Simulation summary

Task: estimate the EAM (force field) result for PtPdNi2 in Pmmm.
Answer: min. optical phonon freq. at Γ (imag. as negative) 82.27 cm⁻¹

Task: estimate the r2SCAN+SOC result for a neutral H interstitial in HfW5N6 in P-31m (36-atom cell, from the pure elements) (remark: doubtful: it includes the strain energy of another functional's geometry).
Answer: energy of formation 1.82 eV

Task: estimate the r²SCAN result for In-site Mo in corundum-type In2O3 in R-3c (1-in-16 replacement).
Answer: ΔE_sub 0.68 eV

Task: estimate the PBEsol result for a ScAlN2(11-20) slab in R-3m (7.6 Å thick layer).
Answer: CBM depth below vacuum 3.08 eV

Q: What does r2SCAN+rVV10 give for TiTaNbC3 in I4mm?
A: The near-Fermi-level density of states (DOS, window half-width ≈ 0.4 eV) is 0.313 states/eV per atom.

Q: What does PET-MAD-S 1.6 (machine-learned potential) give for Ag2CuAl2 in Immm?
A: The min. optical phonon freq. at Γ (imag. as negative) is 68.28 cm⁻¹.

Q: What does SCAN give for LuAlB4 in Cmmm (remark: doubtful: it includes the strain energy of another functional's geometry)?
A: The E_form is -0.52 eV atom⁻¹.

Task: estimate the PBE result for Mn-site Bi (next to 1 Mg, 1 Mn and 6 Te) in MgMn2Te3 in P-3m1 (1-in-12 replacement).
Answer: ΔE_sub 0.90 eV

Task: estimate the PET-OMat-S (machine-learned potential) result for a neutral Pb-on-Ga antisite in GaPb3 in P63/mmc (24-atom cell, Ga-rich).
Answer: energy of formation -0.20 eV

Q: What does PBE+D3(BJ) give for a sheet of Janus PtSSe (2-layer slab)?
A: The cleavage energy is 0.71 J/m2.

Q: What does PBE give for the neutral As self-interstitial in InGaNAs in R3m (28-atom supercell, referenced to the pure elements)?
A: The energy of formation is 2.62 eV.

Task: estimate the LDA result for zinc-blende ZnS.
Answer: theoretical max. energy gap near EF 1.796 eV and theoretical energy gap between occupied and unoccupied states 1.796 eV
When ZnS (F-43m) is measured, the band gap is 3.68 eV (zinc blende, direct, bulk).

Q: What does MEAM (force field) give for a FeCoMnNi(110) slab in P4mm (4.1 Å thick layer)?
A: The surface energy is 1.64 J/m2.

Task: estimate the PBEsol result for N-site Se (next to 6 Al) in Al3GaN4 in Pm-3m (1-in-16 replacement).
Answer: cell length a 4.201 Å, average bond length at the dopant site (6 nearest neighbors) 2.317 Å and ΔV/V (per-atom volumes) 7.971 %

Task: estimate the r²SCAN result for a neutral vacancy on the N sublattice (site 4 of 5) in Sc5Al3N8 in P-6m2 (supercell of 48 atoms).
Answer: theoretical max. energy gap near EF 1.304 eV and theoretical energy gap between occupied and unoccupied states 0.000 eV

Q: What does PBEsol give for a neutral In vacancy in ZnCdIn4O8 in F-43m (28-atom cell)?
A: The M_tot per cell is 3 Bohr magnetons and the largest single-site spin moment (m_max) is 0.408 Bohr magnetons.

Q: What does LDA give for a TaC(110) slab in F-43m (6.7 Å thick layer) (remark: doubtful: the gap is so narrow that the bands may be crossed or inverted)?
A: The theoretical band gap is 0.06 eV.

Q: What does PBE give for Hf2GeN2O3 in Cmc21 (remark: doubtful)?
A: The mh* (harmonic average over directions) is 2.315 m₀.

Q: What does RPBE give for Cs2Pt3S4 in Fmmm (remark: doubtful: it relaxed to a cell whose proportions differ from the given one's by over 8%)?
A: The average volume per atom is 31.6 Å3/atom.
When it is measured, the volume is 26.22 Å³/atom (diffraction).

Q: What does PET-MAD-S 1.6 (machine-learned potential) give for Cu2HgZn in Pmmm?
A: The min. optical phonon freq. at Γ (imag. as negative) is 83.48 cm⁻¹.

Task: estimate the LDA result for an Al2PSb(010) slab in Cm (10.4 Å thick layer).
Answer: E_vac − E_VBM 5.25 eV

Q: What does MEAM (force field) give for MnFeNi in I4mm?
A: The average volume per atom is 11.8 Å3/atom.

Q: What does PBE give for the (110) surface of CsRb in Pm-3m (8.1 Å film)?
A: The mean nearest-neighbour (NN) spacing is 5.083 Å, the vertical distance between the film's topmost and bottommost nuclei is 4.976 Å and the separation of the closest pair of atoms is 5.083 Å.

Q: What does PBE give for a cristobalite-type AlPO4(100) slab in I-4 (10.2 Å thick layer)?
A: The E_vac − E_VBM is 8.37 eV.